Q: What does rev-vdW-DF2 give for Ta3In (space group #123) (+1.2% biaxial strain parallel to (100)) (remark: without LO-TO splitting)?
A: The highest zone-center phonon is 176 cm⁻¹.

Task: estimate the vdW-DF-C09 result for PtSBr2 (space group P21/m) (remark: without LO-TO splitting).
Answer: highest zone-center phonon 373 cm⁻¹

Task: estimate the r²SCAN result for CsAuF6 (cesium hexafluoroaurate(V)) (space group #166) (+1% biaxial strain parallel to (0001)) (remark: without LO-TO splitting).
Answer: highest zone-center phonon 625 cm⁻¹
Experimentally, unstrained CsAuF6 (R-3) has a highest zone-centre phonon of 640 cm⁻¹ (powder, infrared absorption).

Task: estimate the SevenNet-0 (machine-learned potential) result for MgLaPt2Zn2 (space group #164) (remark: without LO-TO splitting).
Answer: highest zone-center phonon 208 cm⁻¹

Task: estimate the HSE result for PbMgC2O6 (space group #148) (same cell size and shape as BaMgC2O6) (remark: without LO-TO splitting).
Answer: highest zone-center phonon 1451 cm⁻¹

Q: What does LDA give for Sr3S2Se (space group P-3m1) (remark: without LO-TO splitting)?
A: The highest zone-center phonon is 261 cm⁻¹.

Task: estimate the GGA-PBEsol result for In3Al2P2As3 (space group #160) (remark: without LO-TO splitting).
Answer: highest zone-center phonon 426 cm⁻¹

Task: estimate the PET-OMAD-S (machine-learned potential) result for orthorhombic gallium sesquiselenide (space group #44) (remark: without LO-TO splitting).
Answer: highest zone-center phonon 272 cm⁻¹

Task: estimate the GGA-PBEsol result for MgCdZn2S4 (space group #8) (remark: without LO-TO splitting).
Answer: highest zone-center phonon 351 cm⁻¹

Task: estimate the GGA-PBEsol result for In2Ga3P2As3 (space group Imm2) (-1% biaxial strain in the (001) plane) (remark: without LO-TO splitting).
Answer: highest zone-center phonon 347 cm⁻¹

Task: estimate the SevenNet-0 (machine-learned potential) result for V2CGe (space group R3m) (remark: without LO-TO splitting).
Answer: highest zone-center phonon 512 cm⁻¹

Q: What does r²SCAN give for BaScLiSSe2 (space group #63) (ε_biax = +2% in the (100) plane, all other strains zero) (remark: without LO-TO splitting)?
A: The highest zone-center phonon is 421 cm⁻¹.

Task: estimate the GGA-PBEsol result for AgCuMgSnTe4 (space group #82) (remark: without LO-TO splitting).
Answer: highest zone-center phonon 253 cm⁻¹

Q: What does r²SCAN+D3(BJ) give for OsNO2F6 (space group #65) (under an applied pressure of 6 GPa) (remark: without LO-TO splitting)?
A: The highest zone-center phonon is 2465 cm⁻¹.

Q: What does LDA give for HfO2 (space group P42/nmc) (remark: without LO-TO splitting)?
A: The highest zone-center phonon is 677 cm⁻¹.
Experiment gives HfO2 (P21/c) a highest zone-centre phonon of 773 cm⁻¹ (Raman scattering).

Task: estimate the r²SCAN result for Zr2Ti2GeSi (space group P4mm) (+2% biaxial strain in the (001) plane, other dimensions held) (remark: without LO-TO splitting).
Answer: highest zone-center phonon 329 cm⁻¹

Q: What does r²SCAN give for LiHBrI (space group Pm) (remark: without LO-TO splitting)?
A: The highest zone-center phonon is 2190 cm⁻¹.

Task: estimate the rVV10 result for Au2BrI (space group #113) (under an applied pressure of 1 GPa) (remark: without LO-TO splitting).
Answer: highest zone-center phonon 217 cm⁻¹

Q: What does r²SCAN give for BaCaSb (space group P4/nmm) (remark: without LO-TO splitting)?
A: The highest zone-center phonon is 204 cm⁻¹.

Q: What does GGA-PBEsol give for AgAlSe2 (silver aluminium diselenide) (space group #166) (remark: without LO-TO splitting)?
A: The highest zone-center phonon is 372 cm⁻¹.

Q: What does r²SCAN+D3(BJ)-ATM give for Sr2LaNbO6 (space group Fm-3m) (remark: without LO-TO splitting)?
A: The highest zone-center phonon is 850 cm⁻¹.

Task: estimate the GGA-PBEsol result for K2MnCl4Br2 (space group #139) (-1.2% biaxial strain parallel to (001)) (remark: without LO-TO splitting).
Answer: highest zone-center phonon 350 cm⁻¹

Q: What does r²SCAN+D3(BJ) give for NbMoSSe3 (space group #156) (remark: without LO-TO splitting)?
A: The highest zone-center phonon is 385 cm⁻¹.

Q: What does PET-MAD-S 1.6 (machine-learned potential) give for Pt4NbW3 (space group I4/mmm) (remark: without LO-TO splitting)?
A: The highest zone-center phonon is 210 cm⁻¹.

Q: What does PET-OMat-S (machine-learned potential) give for Pb2SnSTe2 (space group #156) (remark: without LO-TO splitting)?
A: The highest zone-center phonon is 168 cm⁻¹.

Q: What does GGA-PBEsol give for Ni2In3 (space group #164) (remark: without LO-TO splitting)?
A: The highest zone-center phonon is 211 cm⁻¹.

Q: What does HSE give for zinc-blende cadmium(II) selenide (remark: without LO-TO splitting)?
A: The highest zone-center phonon is 162 cm⁻¹.
As measured, CdSe (F-43m) has a zone-centre TO phonon of 169 cm⁻¹ (zincblende, 300 K).

Q: What does GGA-PBEsol give for W2InGaO8 (space group #44) (remark: without LO-TO splitting)?
A: The highest zone-center phonon is 761 cm⁻¹.

Q: What does GGA-PBEsol give for YTlSe2 (space group P63/mmc) (remark: without LO-TO splitting)?
A: The highest zone-center phonon is 225 cm⁻¹.

Q: What does MACE-MPA-0+D3(BJ) (machine-learned potential) give for LaBiO2Se (space group #107) (remark: without LO-TO splitting)?
A: The highest zone-center phonon is 417 cm⁻¹.

Q: What does GGA-PBEsol give for B3N2As (space group #156) (remark: without LO-TO splitting)?
A: The highest zone-center phonon is 1049 cm⁻¹.

Task: estimate the r²SCAN result for SrGeN2 (space group #122) (remark: without LO-TO splitting).
Answer: highest zone-center phonon 784 cm⁻¹